Computed values

La2Zr2O7 (lanthanum zirconate) [Cmc21, No. 36]; r2SCAN meta-GGA; refractive index for polarisation parallel to the a-axis: 2.131; refractive index for light polarized along the b axis: 2.084; refractive index n_c (E ∥ c): 2.087
NaBe2(BO3)F2 (NBBF) [C2, No. 5]; r2SCAN meta-GGA; n for E ∥ (θ = 66° from z, φ = 0° from x): 1.401; refractive index for light polarized along the b axis: 1.487; refractive index n_c (E ∥ c): 1.488
Nb2FePdSn2 [I-42d, No. 122]; r2SCAN meta-GGA; refractive index n_⊥ for polarisation normal to c: 4.963; refractive index n_c (E ∥ c): 4.931
ordered MgTe0.5Se0.5 [P3m1, No. 156]; r2SCAN and r2SCAN+rVV10; refractive index n_⊥ for polarisation normal to c: 2.152; refractive index n_c (E ∥ c): 2.176
CuGaSiSe4 [I-4, No. 82]; r2SCAN meta-GGA; refractive index n_⊥ for polarisation normal to c: 2.722; refractive index n_c (E ∥ c): 2.750
GaS [P-6m2]; r2SCAN and r2SCAN+rVV10; refractive index n_⊥ for polarisation normal to c: 2.531; refractive index n_c (E ∥ c): 2.214 [measured: GaS (P63/mmc): refractive index 2.715 (at 633 nm); GaS (beta, hexagonal layered, P63/mmc): refractive index 2.79 (single crystal, at 570 nm, in the basal plane, 300 K, optical transmission and reflection)]
ScHfTaO6 [P42nm]; r2SCAN meta-GGA; refractive index n_⊥ for polarisation normal to c: 2.120; refractive index n_c (E ∥ c): 2.239
Ga2Te3 [Cc]; r2SCAN meta-GGA; refractive index for light polarized along the b axis: 3.100; n for E ∥ (θ = 75° from z, φ = 0° from x): 3.109; n for E ∥ (θ = 15° from z, φ = 180° from x): 3.246